How well do first-principles methods describe CaCu3Pt4O12 (Im-3)?

Lattice constant a. Calculations give 7.599 Å with PBE. Measurements give 7.489 Å (diffraction).

Volume. Calculations give 10.97 Å³/atom with PBE, 11.04 Å³/atom with MACE-MPA-0 (machine-learned potential), 10.56 Å³/atom with r2SCAN, 10.96 Å³/atom with PET-OMat-S (machine-learned potential) and 10.57 Å³/atom with r2SCAN+U. Measurements give 10.50 Å³/atom (diffraction).